{"compound": "GeO2", "space_group": "C2/m", "method": "r2SCAN+U", "average volume per atom [Å^3/atom]": 9.8, "experiment": "GeO2 (P42/mnm): volume = 9.23 Å³/atom (diffraction)"}
{"compound": "cubic perovskite CaCsF3", "space_group": "Pm-3m", "method": "r²SCAN", "average volume per atom [Å^3/atom]": 18.4}